DFT results

compound & space group & case & theory & remark & result & expt. \\
\hline
ordered CdS₀.₆₂₅Se₀.₃₇₅ & Pm & - & GGA-PBEsol & - & theoretical widest band gap in the vicinity of the Fermi level 0.790 eV; theoretical HOMO-LUMO energy gap ΔE_HL 0.790 eV & - \\
hexagonal gallium telluride & - & ultrathin sheet, 4 layers & optB86b-vdW & - & E_vac − E_CBM 4.4 eV & - \\
BiSbSeTe2 & C2/m & sheet, 2 layers & PBE+D3(BJ) & - & energy of cleavage 0.4 J m-2 & - \\
aluminum vanadium nitride (Al₃V₃N₈) & R3 & Sn incorporated on the Al sublattice, 1 in 6 & vdW-DF2 & doubtful: the moment doesn't fit the electron count, so bands are partly filled on this k-mesh & M_tot per cell 0.853 μB; largest atomic spin magnetic moment 0.210 μB & - \\
Ni & Fm-3m & (001) surface, 5.2 Å film & DFT-LDA & - & WF 5.1 eV & work function 5.22 eV ((001) face) \\
Mo-Re compound Mo₄Re & C2/m & (100) face, 12.7 Å film & optB88-vdW & - & electronic density of states near the Fermi level (within about 0.2 eV) 0.842 states/eV per atom & - \\
gadolinium ruthenium palladium silicide (GdRuPdSi₂) & I-4m2 & (100) face, 8.2 Å film & r²SCAN & - & magnetic moment 1.5 Bohr magnetons per atom & - \\
zinc-blende GaP & F-43m & (110) surface, 5.8 Å film & GGA-PBEsol & - & ionization energy 5.4 eV & ionisation energy 5.95 eV ((110) face) \\